First-principles data

DFT-HSE06 run on Cd3ZnS2Se2 in P3m1 finished: calculated band gap = 1.73 eV
DFT-PBEsol run on GaAl3N4 in P-43m, no. 215, under biaxial strain of -1.6% in the (001) plane finished: volume = 10.5 Å³ per atom
MACE-MPA-0 (machine-learned potential) run on TaNb2SbO10 in P4mm finished: energy of formation = -2.34 eV per atom
DFT-PBEsol run on Mg2HgSeTe2 in P3m1, no. 156 finished: mean electron mass = 0.08 electron masses
DFT-PBE run on Ca3Cu7NiSn4 in P63mc, no. 186 finished: lattice constant a = 9.159 Å, lattice constant c = 7.681 Å
PET-MAD-S 1.6 (machine-learned potential) run on epsilon-Ag3Sn in Pmmn, +1.5% biaxial strain in the (010) plane finished: volume = 19.1 Å³ per atom [experiment: unstrained Ag3Sn (Pmmn): volume = 18.49 Å³/atom (diffraction)]
PBE+D3(BJ) run on copper gallium diselenide (CuGaSe2) in P63/mmc, no. 194, under biaxial strain of -3% in the (0001) plane (remark: doubtful) finished: density of states within about 0.2 eV of the Fermi level = 0.071 states/eV per atom
DFT-PBEsol run on CaCo2S4 in Fd-3m, no. 227 finished: mean electron mass = 0.58 electron masses
HSE06@PBE run on Al3P2As in P3m1, no. 156 finished: calculated smallest direct gap = 3.228 eV
DFT-PBEsol run on Pb2HfNbO6 in I4mm, on the lattice of Pb2HfTiO6 finished: density of states within about 0.2 eV of the Fermi level = 0.387 states/eV per atom
rSCAN run on LaYTe6, sheet, +3% biaxial strain in its plane finished: work function = 5.37 eV
DFT-PBE run on TiNb2TaC4 in P2/m, no. 10, under biaxial strain of +2.4% in the (100) plane finished: longest distance from Ti to its first shell of neighbours = 2.232 Å, strain normal to the (100) plane = -1.572 %
DFT-PBE run on CrMoO6 in P4/mmm, no. 123, under 7.5 GPa finished: volume = 12.6 Å³ per atom
HSE06@PBE run on K3MoI6 in Fm-3m, no. 225, keeping the K3MoBr6 lattice finished: net moment = 0.30 μB per atom
DFT-r2SCAN run on HfV3O8 in Pmmm, no. 47, keeping the TiV3O8 lattice finished: density of states within about 0.4 eV of the Fermi level = 0.433 states/eV per atom, spin polarisation near the Fermi level = 99.51 %, largest spin moment on one atom = 1.143 μB
DFT-PBE run on TiSiC2 in P63mc, -3% biaxial strain in the (0001) plane finished: calculated smallest direct gap = 0.654 eV
DFT-PBEsol run on Hf3Ni2Si3 in Cmcm, no. 63, under biaxial strain of +3.6% in the (100) plane finished: lattice constant a = 3.697 Å, lattice constant b = 10.08 Å, lattice constant c = 13.27 Å, density = 9.895 g/cm³, mean distance to the nearest neighbour = 2.459 Å, shortest distance from Hf to its first shell of neighbours = 2.706 Å [experiment: Hf3Ni2Si3 (Cmcm): a = 3.831, b = 9.862, c = 13.003 Å (diffraction, on the paper's own axes); unstrained Hf3Ni2Si3 (orthorhombic, Cmcm): density = 9.97 g/cm³ (X-ray density, X-ray diffraction)]
MACE-MPA-0+D3(BJ) (machine-learned potential) run on ZrSiC2 in R3m, no. 160, under 5 GPa finished: volume = 12.7 Å³ per atom
DFT-PBEsol run on In2B2P3As in Pmm2 finished: longest distance from In to its first shell of neighbours = 2.559 Å
DFT-PBE run on YSc3Al2N6 in C2, no. 5, under biaxial strain of -2% in the (001) plane finished: longest distance from N to its first shell of neighbours = 2.316 Å, strain normal to the (001) plane = 0.816 %
GLLB-SC run on GeSb2STe3, 2D sheet, +3% in-plane uniaxial strain perpendicular to the shortest lattice vector, other dimensions fixed finished: calculated band gap = 0.63 eV
DFT-HSE06 run on Sc2PbSnO6 in R3 finished: calculated smallest direct gap = 3.542 eV
DFT-PBE run on HfZr3O8 in Pmm2, no. 25, under biaxial strain of -0.8% in the (100) plane finished: energy relative to the unstrained cell = 1.176 meV/atom, mean in-plane stress, positive in tension = -2.077 GPa
DFT-PBEsol run on cubic lanthanum aluminate in Pm-3m, no. 221, +3.38% shear, axes [001] and [110] (remark: doubtful) finished: hole mass (harmonic mean over directions) = 0.919 m_e